Crystal  Symmetry  System  Functional  Bulk modulus K [GPa]  observed
Mo2SiP  P-6m2  -  r2SCAN  218  -
α-beryllium sulfate  -  -  r2SCAN  36  -
Li2MgPb  Fm-3m  -  PBEsol  32  -
ordered ZnS0.5Se0.5  P-4m2  ε_biax = +4.5% in the (001) plane  PBEsol  62  -
ordered Zn0.5Cd0.5Se  Cm  -  PET-OMAD-S (machine-learned potential)  55  -
ordered Hg0.5Mg0.5S  P3m1  -  PET-MAD-S 1.6 (machine-learned potential)  56  -
NbRhCo2  P4/mmm  -  MACE-MPA-0 (machine-learned potential)  247  -
CaMg2Bi2  P-3m1  at 1 GPa  PET-OMAD-S (machine-learned potential)  41  CaMg2Bi2 (P-3m1) at ambient pressure: bulk modulus = 36 GPa (resonant ultrasound spectroscopy)